- monoclinic ordered InTe0.25Se0.25S0.5 (Pm): rev-vdW-DF2 volume per atom 30 Å³/atom
- rhombohedral PbBrI (R3m): rev-vdW-DF2 volume per atom 39 Å³/atom
- D03 TaW3: PBEsol volume per atom 16 Å³/atom
- hexagonal ZnTiO3: rigid-ion Morse (force field) volume per atom 10 Å³/atom
- VW2Ge6 (C2/m): PBE volume per atom 15 Å³/atom
- monoclinic ordered GaAl0.5In0.5O3 (Cm): SevenNet-l3i5 (machine-learned potential) volume per atom 12 Å³/atom
- monoclinic TiSiN2O (Cc): PBE volume per atom 14 Å³/atom
- cuprite Cu2O: PBEsol volume per atom 13 Å³/atom; vs experiment: volume 12.96 Å³/atom (diffraction)
- orthorhombic Fe4Ni (Fmmm): EAM (force field) volume per atom 12 Å³/atom
- rhombohedral ordered HgSe0.5Te0.5 (R3m): PET-MAD-S 1.6+D3(BJ) (machine-learned potential) volume per atom 32 Å³/atom
- L10 NiFe: PBEsol volume per atom 11 Å³/atom; vs experiment: volume 11.49 Å³/atom (diffraction)
- rhombohedral TiOF (R-3m): PBEsol volume per atom 10 Å³/atom
- trigonal Nb6C5N (P-31m): PET-OMAD-S (machine-learned potential) volume per atom 11 Å³/atom
- monoclinic ordered Ge2Sn0.5Si0.5N4 (Pm): PET-OMAD-S (machine-learned potential) volume per atom 13 Å³/atom
- tetragonal Mg3PbO4 (I4mm): rev-vdW-DF2 volume per atom 17 Å³/atom
- GaAlP2 (P3m1): LDA volume per atom 20 Å³/atom
- monoclinic Lu3YO6 (Pm): LDA volume per atom 12 Å³/atom
- monoclinic In4Al2Se3S3 (Cm): PET-OMat-S+D3(BJ) (machine-learned potential) volume per atom 24 Å³/atom
- monoclinic ordered ZnSnAs0.5P1.5 (C2): r2SCAN volume per atom 23 Å³/atom
- orthorhombic HfTi2VSi4 (Pmmm): PET-OMat-S (machine-learned potential) volume per atom 15 Å³/atom
- tetragonal ordered Hf0.5Zr0.5Si0.5Ge0.5O4 (I-4m2): MACE-MPA-0+D3(BJ) (machine-learned potential) volume per atom 11 Å³/atom
- NaScAg2P2 (P-62m): PET-MAD-S 1.6 (machine-learned potential) volume per atom 18 Å³/atom
- hexagonal VMoN2 (P6_3/mmc): r2SCAN volume per atom 9 Å³/atom
- orthorhombic HfWO5 (Pmc2_1): MACE-MPA-0 (machine-learned potential) volume per atom 18 Å³/atom